hexagonal Sc5Ge3 (space group P63/mcm, hexagonal)
functional: AM05
length of lattice vector a: 7.882 Å
lattice constant c: 5.816 Å
experiment: a = 7.94, c = 5.88 Å (hexagonal)

alpha-NiS (space group P63/mmc, hexagonal)
functional: r²SCANh
B0: 111 GPa
experiment: bulk modulus 156 GPa (NiAs type, isothermal, powder XRD)

PrRu4P12 (space group Im-3)
functional: OFR2
B0: 172 GPa
experiment: bulk modulus 207 GPa (filled skutterudite)

orthorhombic BiTaO4 (space group Pnna, orthorhombic)
functional: RPBE
electronic part of the relative permittivity (εel): 5.55

fcc Ni
functional: PBE0
volume per atom: 11 Å³ per atom
experiment: volume 10.94 Å³/atom (293 K, diffraction)

D022 NbAl3
functional: PBE0
length of lattice vector a: 3.825 Å
lattice constant c: 8.583 Å
experiment: a = 3.842, c = 8.604 Å (D0_22, polycrystal, about 0.6 at.% Ni dissolved, X-ray diffraction)

rock salt AgF
functional: AM05
TO phonon wavenumber at the Brillouin zone centre: 174 cm-1
experiment: zone-centre TO phonon 176 cm⁻¹ (low temperature)

Hf5Sn3 (space group P63/mcm)
functional: rVV10
volume per atom: 22 Å³ per atom
experiment: volume 21.79 Å³/atom (diffraction)

Mg7Si4O14(OH)2 (space group C2)
functional: vdW-DF2
calculated energy band gap: 4.3 eV

marcasite-type RuAs2
functional: DFT-r2SCAN
length of lattice vector a: 5.435 Å
cell length b: 6.202 Å
lattice constant c: 3.001 Å
experiment: a = 5.41, b = 6.17 Å (on the paper's own axes)

B2 TmZn
functional: DFT-r2SCAN
elastic constant C33: 107 GPa
elastic constant C44: 56.5 GPa
elastic constant C66: 56.5 GPa
experiment: C44 52.2 GPa (300 K)

orthorhombic CsGeB3O7 (space group Pna21, orthorhombic)
functional: revPBE
calculated smallest valence-to-conduction band separation at the same k-point: 4.51 eV
experiment: band gap 5.76 eV

tetragonal EuIrGe3 (space group I4mm, tetragonal)
functional: vdW-DF3-opt2
remark: in its own antiferromagnetic order
magnetization M: 0.0 μ_B/atom
experiment: saturation moment per atom 1.4 μB (single crystal, in a saturating field, high-field magnetization)

cubic NiO (space group Fm-3m, cubic)
functional: MS2
Ni spin moment: 1.57 Bohr magnetons
experiment: ordered moment 2 μB (rock salt, for Ni)

rhombohedral B4C
functional: PBE0
ε(0): 8
experiment: static permittivity 10 (rhombohedral)

orthorhombic ZnGeN2
functional: MS2
length of lattice vector a: 5.443 Å
cell length b: 6.419 Å
lattice constant c: 5.186 Å
experiment: a = 5.467, b = 6.446, c = 5.191 Å (powder XRD, on the paper's own axes)

rhombohedral In(OH)3 (space group R-3, rhombohedral)
functional: DFT-HSE06
length of lattice vector a: 11.338 Å
lattice constant c: 6.874 Å

B1 CsF, on the r2SCAN structure
functional: r²SCAN with independent particles and HSE06's gap, where absorption reaches 1 per μm
remark: by direct transitions alone, 0.56 eV above the indirect gap
calculated optical energy gap: 7.82 eV
experiment: band gap 9.9 eV

tetragonal CuAlTe2 (space group I-42d, tetragonal)
functional: HSE06+D3
calculated smallest valence-to-conduction band separation at the same k-point: 2.26 eV
experiment: band gap 2.06 eV (approximate)

NaCl-type KI
functional: DFT-PBE
B0: 11 GPa
experiment: bulk modulus 11.7 GPa (rocksalt, 293 K)

monoclinic Mo2S3 (space group P21/m, monoclinic)
functional: SCAN
volume per atom: 17 Å³ per atom
experiment: volume 16.48 Å³/atom (diffraction)

portlandite (Ca(OH)2)
functional: HSE06+D3
elastic constant C33: 54.6 GPa
elastic constant C44: 14.2 GPa
elastic constant C66: 38.6 GPa
experiment: C33 32.6 GPa (portlandite), C44 12 GPa (single crystal, Brillouin scattering), C66 36.3 GPa (single crystal, Brillouin scattering)

rock salt HfN
functional: rev-vdW-DF2
heat of formation: -1.9 eV per atom
experiment: formation enthalpy -369.4 kJ/mol, or -1.914 eV/atom (NaCl type)

trigonal Mn4Nb2O9 (space group P-3c1, trigonal)
functional: DFT-PBEsol
length of lattice vector a: 5.210 Å
lattice constant c: 14.248 Å
experiment: a = 5.177, c = 14.168 Å (diffraction)